First-principles data

Fe2Co5Zn (space group I4/mmm) | MACE-MPA-0 (machine-learned potential) | mean atomic volume 11.7 Å3/atom
trigonal Ba$_3$NiNb$_2$O$_9$ (space group P$\bar{3}$m1, no. 164), -1.5% uniaxial strain along [11-20] | r²SCAN | largest on-site spin moment 1.684 μ_B | strain energy 2.319 meV atom⁻¹ | σ$_{uniaxial}$ (tensile > 0) -3.461 GPa; vs lab value: unstrained Ba3NiNb2O9 (P-3m1): ordered moment 1.81 μB (for Ni, 2 K, neutron powder diffraction)
Fe3Ir8 (space group C2/m), +2.25% shear strain between [001] and [010] | r²SCAN (remark: doubtful) | strain energy 4.251 meV atom⁻¹ | shear stress σ$_s$ 4.418 GPa
trigonal CsKZn$_2$As$_2$ (space group P$\bar{3}$m1, no. 164) | r²SCAN | average electron effective mass 0.09 m₀
trigonal Ta$_3$MoN$_2$ (space group P3m1, no. 156) | PBEsol+DMFT | largest lasting magnetic moment of any d shell in the paramagnetic regime 0.129 μ_B | highest instantaneous on-site magnetic moment of the d electrons 1.777 μ_B | effective mass enhancement 1.062
tetragonal Zr$_2$CoNiPb$_2$ (space group P$\bar{4}$m2, no. 115) | HSE06 | calculated E$_{gap}$ 0.00 eV
tetragonal MgNi$_2$O$_4$ (space group I4$_1$/a, no. 88), spins ferromagnetic | PBEsol | magnetization M 0.29 μB per atom
SnCdTeSe (space group P4/mmm), at 1 GPa | OFR2 | mean atomic volume 26.3 Å3/atom
Cu2Sb-type MnAlGe (space group P4/nmm, no. 129), +1% uniaxial strain along [100] | r²SCAN | D(E) averaged from about 0.2 eV below to about 0.2 eV above E$_F$ 0.334 states/eV per atom | degree of spin polarisation around E$_F$ 45.23 % | largest on-site spin moment 2.601 μ_B; vs lab value: unstrained MnAlGe (P4/nmm): ordered moment 1.4 μB (powder, for Mn, neutron diffraction)
orthorhombic C$_4$H$_{16}$Cl$_6$N$_2$Pt (space group Immm, no. 71), -0.8% uniaxial strain along [100] | HSE06+D3(BJ) (remark: doubtful) | harmonic mean of the directional hole effective masses 5.355 m₀
tetragonal Rb$_2$SeCl$_4$Br$_2$ (space group I4/mmm, no. 139), on the lattice of Rb2SCl4Br2 | HSE06 | avg. NN distance r$_{NN}$ 2.703 Å | ⟨d⟩ from the Se site to its 6 NNs 2.447 Å
orthorhombic CuNbMo$_{14}$ (space group Cmmm, no. 65), at 2 GPa | r²SCAN | mean atomic volume 15.5 Å3/atom
trigonal Cd$_2$Al$_2$S$_2$Se$_3$ (space group P$\bar{3}$m1, no. 164) | r²SCAN+D3(BJ) | average electron effective mass 0.32 m₀
Lu3AlO6 (space group Cmc21) | HSE06 | calculated E$_{gap}$ 5.71 eV
hexagonal Fe$_6$AlSi (space group P$\bar{6}$m2, no. 187) | WC (remark: doubtful: it includes the strain energy of another functional's geometry) | enthalpy of formation -0.22 eV per atom
trigonal RbFeO$_6$I (space group P312, no. 149), at 5 GPa | r²SCAN | mean atomic volume 14.3 Å3/atom
tetragonal K$_5$AgO$_2$Se (space group P4/mmm, no. 123) | HISS | bulk elastic modulus 27 GPa
monoclinic GeFBr (space group P2$_1$/m, no. 11), on the lattice of SnFBr | LDA | harmonic mean of the directional hole effective masses 0.892 m₀
CS2 (space group P42/mnm), at 1 GPa | HSE03 | calculated E$_{gap}$ 3.43 eV
trigonal TiSn$_4$C$_5$ (space group P3m1, no. 156) | r²SCAN+rVV10 | average electron effective mass 0.71 m₀
monoclinic ZrSnSe$_2$Te$_2$ (space group P2/m, no. 10) | r²SCAN+D3(BJ) | enthalpy of formation -0.76 eV per atom
monoclinic Ir$_3$AgCu$_4$ (space group Cm, no. 8), +1% biaxial strain in the (001) plane | optB88-vdW | calculated E$_{gap}$ 0.00 eV
rhombohedral AgF$_2$H (space group R$\bar{3}$m, no. 166), +2% biaxial strain in the (0001) plane, other dimensions held | PBEsol (remark: without LO-TO splitting) | maximum zone-center phonon frequency (no LO-TO splitting) 1508 cm⁻¹
trigonal In$_6$N$_5$As (space group P31m, no. 157) | PBEsol | mean atomic volume 17.1 Å3/atom